According to MACE-MPA-0 (machine-learned potential), hexagonal Sc$_2$PBi [P6$_3$/mmc] (P = 2 GPa) (remark: without LO-TO splitting) has a top zone-centre optical mode of 333 cm-1.
At the MACE-MPA-0 (machine-learned potential) level, Sr2AuN [No. 166] (remark: without LO-TO splitting) shows a top zone-centre optical mode of 328 cm-1.
At the r2SCAN level, orthorhombic Ti-Au-Ag compound Ti$_4$AuAg [Cmmm] (remark: without LO-TO splitting) shows a top zone-centre optical mode of 300 cm-1.
According to PBEsol, K5AuO2Se [P4/mmm] (on the lattice of K5AuO2Te) (remark: without LO-TO splitting) has a top zone-centre optical mode of 586 cm-1.
According to PBEsol, rhombohedral Mg-Sn compound Mg$_2$Sn$_3$ [R$\bar{3}$m] (keeping the Mg$_2$In$_3$ lattice) (remark: without LO-TO splitting) has a top zone-centre optical mode of 244 cm-1.
At the PET-MAD-S 1.6+D3(BJ) (machine-learned potential) level, Au3NbTe4 [P-43m] (remark: without LO-TO splitting) shows a top zone-centre optical mode of 222 cm-1.
At the PBEsol level, tetragonal Pb$_2$SeTe [I$\bar{4}$2d] (remark: without LO-TO splitting) shows a top zone-centre optical mode of 122 cm-1.
At the EAM (force field) level, tetragonal Co-Ni compound CoNi$_3$ [I4/mmm] (remark: without LO-TO splitting) shows a top zone-centre optical mode of 319 cm-1.
At the r2SCAN level, Ca2MgPd2 [Immm] (+2.4% biaxial strain in the (001) plane) (remark: without LO-TO splitting) shows a top zone-centre optical mode of 251 cm-1.
At the PBEsol level, tetragonal Ti-Ta-Sn compound Ti$_2$TaSn [P4/mmm] (remark: without LO-TO splitting) shows a top zone-centre optical mode of 254 cm-1.
According to PBEsol, Cd2SeTe [I-42d] (remark: without LO-TO splitting) has a top zone-centre optical mode of 182 cm-1.
According to HISS, trigonal B$_4$N$_2$PAs [P3m1] (P = 3 GPa) (remark: without LO-TO splitting) has a top zone-centre optical mode of 1117 cm-1.
According to r2SCAN, theta-Al$_2$O$_3$ [C2/m] (remark: without LO-TO splitting) has a top zone-centre optical mode of 843 cm-1. Measurements on Al2O3 (corundum, R-3c) find a highest zone-centre phonon of 751 cm⁻¹ (ceramic, Raman backscattering).
According to HSE06, tetragonal Sr-Ni-In compound SrNi$_2$In$_2$ [I4/mmm] (remark: without LO-TO splitting) has a top zone-centre optical mode of 181 cm-1.
At the PET-OMat-S (machine-learned potential) level, tetragonal Sc-Co-In compound Sc$_2$CoIn [P4/mmm] (remark: without LO-TO splitting) shows a top zone-centre optical mode of 259 cm-1.
According to PBEsol, wurtzite CdSe [P6$_3$mc] (under biaxial strain of +2% in the (10$\bar{1}$0) plane) (remark: without LO-TO splitting) has a top zone-centre optical mode of 176 cm-1.
At the PBEsol level, D022 NbPd$_3$ [I4/mmm] (under biaxial strain of -0.5% in the (110) plane) (remark: without LO-TO splitting) shows a top zone-centre optical mode of 218 cm-1.
At the PBEsol level, Sn4S7Se [R3m] (remark: without LO-TO splitting) shows a top zone-centre optical mode of 311 cm-1.
According to MACE-MPA-0 (machine-learned potential), tetragonal lanthanum cobalt boride LaCo$_2$B$_2$ [I4/mmm] (under biaxial strain of -1% in the (001) plane) (remark: without LO-TO splitting) has a top zone-centre optical mode of 563 cm-1.
At the r2SCAN level, cubic lithium calcium aluminum nitride LiCa$_4$Al$_3$N$_6$ [Im$\bar{3}$m] (remark: without LO-TO splitting) shows a top zone-centre optical mode of 1128 cm-1.
At the Stillinger-Weber (force field) level, trigonal Cd$_4$Zn$_2$Se$_5$Te [P3m1] (remark: without LO-TO splitting) shows a top zone-centre optical mode of 311 cm-1.
According to PBEsol, tetragonal strontium nickel silicide SrNiSi [P4/nmm] (under biaxial strain of +0.5% in the (001) plane) (remark: without LO-TO splitting) has a top zone-centre optical mode of 357 cm-1.
According to r2SCAN, rhombohedral In$_8$PAs$_6$Sb [R3m] (remark: without LO-TO splitting) has a top zone-centre optical mode of 313 cm-1.
According to PBEsol, monoclinic Al$_2$B$_2$N$_2$SbAs [Cm] (remark: without LO-TO splitting) has a top zone-centre optical mode of 833 cm-1.
According to PBEsol, trigonal V$_4$CN [P$\bar{3}$m1] (remark: without LO-TO splitting) has a top zone-centre optical mode of 710 cm-1.
At the r2SCAN level, BaSrBi10 [C2/m] (remark: doubtful: it relaxed to a cell whose proportions differ from the given one's by over 8%; without LO-TO splitting) shows a top zone-centre optical mode of 129 cm-1.
According to PET-OMat-S (machine-learned potential), monoclinic CdGeAsSb [Cc] (under biaxial strain of -1% in the (100) plane) (remark: without LO-TO splitting) has a top zone-centre optical mode of 244 cm-1.
According to SevenNet-0 (machine-learned potential), trigonal barium strontium niobium oxide Ba$_3$SrNb$_2$O$_9$ [P$\bar{3}$m1] (under biaxial strain of -4.5% in the (10$\bar{1}$0) plane) (remark: without LO-TO splitting) has a top zone-centre optical mode of 821 cm-1.
According to PBEsol, tetragonal Ti-Ru-Cu compound TiRuCu [I4mm] (remark: without LO-TO splitting) has a top zone-centre optical mode of 283 cm-1.
According to r2SCAN, cubic Co-Sn compound CoSn$_2$ [Fm$\bar{3}$m] (remark: without LO-TO splitting) has a top zone-centre optical mode of 185 cm-1.
At the r2SCAN level, tetragonal Ti-Co-Pd compound Ti$_4$CoPd [P4/mmm] (remark: without LO-TO splitting) shows a top zone-centre optical mode of 329 cm-1.
At the r2SCAN level, tetragonal YBi$_2$O$_4$Br [P4/mmm] (remark: without LO-TO splitting) shows a top zone-centre optical mode of 543 cm-1.